{"compound": "Cu₂CdO₄", "space_group": "I4₁/amd", "method": "HSE06 hybrid DFT", "frequency of the strongest Raman line in HSE06 [cm⁻¹]": 684, "scattering efficiency of the strongest Raman line above 50 cm⁻¹ in HSE06 [10⁻⁹ per cm and steradian]": 861.2, "scattering efficiency of all the Raman lines above 50 cm⁻¹, longitudinal ones aside, in HSE06 [10⁻⁹ per cm and steradian]": 1488.7, "share of the strongest Raman line in the spectrum's area, in HSE06 [%]": 58, "highest vibration at Γ, without the longitudinal shift, in HSE06 [cm⁻¹]": 706}
{"compound": "Ho6PoO12", "space_group": "R-3", "method": "HSE06 hybrid DFT", "frequency of the strongest Raman line in HSE06 [cm⁻¹]": 674, "scattering efficiency of the strongest Raman line above 50 cm⁻¹ in HSE06 [10⁻⁹ per cm and steradian]": 638.9, "scattering efficiency of all the Raman lines above 50 cm⁻¹, longitudinal ones aside, in HSE06 [10⁻⁹ per cm and steradian]": 1132.6, "share of the strongest Raman line in the spectrum's area, in HSE06 [%]": 56, "highest vibration at Γ, without the longitudinal shift, in HSE06 [cm⁻¹]": 674}
{"compound": "CO₂ phase III", "measured": "CO2 (alpha-CO2 (cubic), Pa-3): highest zone-centre phonon 2344 cm⁻¹ (film, 65 K, infrared transmission spectroscopy)", "method": "HSE06+D3", "frequency of the strongest Raman line in HSE06 [cm⁻¹]": 96, "scattering efficiency of the strongest Raman line above 50 cm⁻¹ in HSE06 [10⁻⁹ per cm and steradian]": 155.5, "scattering efficiency of all the Raman lines above 50 cm⁻¹, longitudinal ones aside, in HSE06 [10⁻⁹ per cm and steradian]": 298.6, "share of the strongest Raman line in the spectrum's area, in HSE06 [%]": 52, "highest vibration at Γ, without the longitudinal shift, in HSE06 [cm⁻¹]": 2426}
{"compound": "BaSnIr₂O₆", "space_group": "C2/m", "method": "HSE06 hybrid DFT", "frequency of the strongest Raman line in HSE06 [cm⁻¹]": 585, "scattering efficiency of the strongest Raman line above 50 cm⁻¹ in HSE06 [10⁻⁹ per cm and steradian]": 711.7, "scattering efficiency of all the Raman lines above 50 cm⁻¹, longitudinal ones aside, in HSE06 [10⁻⁹ per cm and steradian]": 939.2, "share of the strongest Raman line in the spectrum's area, in HSE06 [%]": 76, "highest vibration at Γ, without the longitudinal shift, in HSE06 [cm⁻¹]": 585}